Calculated properties

When GeClF3 (R3m) is calculated with r2SCAN+rVV10, the formation energy is -2.2 eV atom⁻¹.
When TiPtAl5 (P4/mmm) is calculated with r²SCAN, the V/N is 16 Å3/atom.
When NaVTeO6 (R3) is calculated with r2SCAN+U, the formation energy is -1.7 eV atom⁻¹.
When Li2BeSiO4 (Pc) is calculated with r²SCAN, the formation energy is -2.8 eV atom⁻¹.
When the (0001) surface of MgAl2Se2S2 (R-3m) is calculated with r2SCAN+rVV10, the surface energy γ is 0.1 J/m².
We ran r²SCAN on PaAu2In (Fm-3m) and found that its magnetization M is 0.0 μ_B/atom.
When the (211) surface of CsCl-type CaPd is calculated with r2SCAN+rVV10, the surface energy γ is 1.1 J/m².
We ran r²SCAN on CsNaPd4P4 (Pmc21) and found that its formation energy is -0.5 eV atom⁻¹.
When GaAs–GaP alloy (10% GaP) doped with Be to 10^18.85 cm⁻³, grown at 1000 °C, anion share 0.5 and a hydrogen partial pressure of 10^−1 bar, with a post-growth anneal at 475 °C is calculated with VASP (PBEsol), the log10 of the hole concentration in cm⁻³ is 18.85.
We ran r²SCAN on Ta3S2 (P2/c) and found that its V/N is 18 Å3/atom. Measurements on Ta3S2 (Aem2) find a volume of 18.05 Å³/atom (diffraction).
We ran r2SCAN+rVV10, averaged at 300 K on ZrSnO4 (P2/c) and found that its average effective mass of holes is 2.88 m0.
When KNa2CuO2 (I4/mmm) is calculated with r2SCAN+rVV10, the magnetization M is 0.0 μ_B/atom.
We ran r²SCAN on SiBS3 (P-3) and found that its formation energy is -0.5 eV atom⁻¹.
When the (111) surface of Pt3In8 (Pm-3m) is calculated with r2SCAN+rVV10, the surface energy γ is 1.0 J/m².
We ran our DFT code (PBEsol) on Al2O3: α-Al2O3 with 1 C, 1 N and 1 H added, and 1 Al removed, in charge state −1, structure 2a62a7 and found that its energy change from the start is -0.05 eV.
When MgPd2 (Pnma) is calculated with r²SCAN, the magnetization M is 0.0 μ_B/atom.
We ran r²SCAN on AgS2 (Pnnm) and found that its magnetization M is 0.0 μ_B/atom.
When CaThSi3 (Cmcm) is calculated with r2SCAN+rVV10, the magnetization M is 0.0 μ_B/atom.
We ran our DFT code (r2SCAN) on a solid solution of 45 mol% AlAs in GaAs, Be-doped at a level of 10^19 cm⁻³, after growth at 900 °C with anion share 0.65 (remark: in holes, at the solubility limit) and found that its log₁₀(doping limit/cm⁻³) is 20.45.
When strained Si:B (N_B = 7.5×10¹⁴ cm⁻³, ε = −0.1%) is calculated with VASP (PBEsol), the Eb is 39.1 meV, the r_rms is 2.89 nm and the T_freeze-out is 68.6 K.
When Gd5Ni2 (C2/c) is calculated with r²SCAN, the magnetization M is 5.6 μ_B/atom.
When a H_i center in Lu2Te3 (R-3) is calculated with the study of a defect (r2SCAN, against HSE06's band edges), the formation energy of the defect with the Fermi level at mid-gap, under growth conditions that favour it is 1.70 eV.
When the (110) surface of ZrAu2 (I4/mmm) is calculated with r2SCAN+rVV10, the surface energy γ is 1.5 J/m².
We ran our DFT code (PBEsol) on Si: silicon with 2 N and 1 H added, in charge state +1, structure e9f8f4 and found that its energy change from the start is 0.06 eV.
We ran r²SCAN on RaAuBi (P-6m2) and found that its formation energy is -0.8 eV atom⁻¹.
We ran r2SCAN+rVV10 on ThZrSb (I4/mmm) and found that its V/N is 27 Å3/atom.
When the (110) surface of TiVRe2 (Fm-3m) is calculated with r2SCAN+rVV10, the surface energy γ is 3.6 J/m².
We ran r²SCAN on ScNiGa5 (P4/mmm) and found that its magnetization M is 0.0 μ_B/atom.
When LiSb2AsO8 (Cmmm) is calculated with r2SCAN+rVV10, the V/N is 10 Å3/atom.
We ran HSE on LaSeBr (R-3m) and found that its calculated band gap is 3.6 eV.
When ZnTe, doped with 10^20 cm⁻³ Li, grown at 1000 °C with anion share 0.98 is calculated with HSE (33% exact exchange) defect energies in mass action, the log10 of the hole concentration in cm⁻³ is 19.59.
When B20 RuGe is calculated with r2SCAN+rVV10, the V/N is 14 Å3/atom.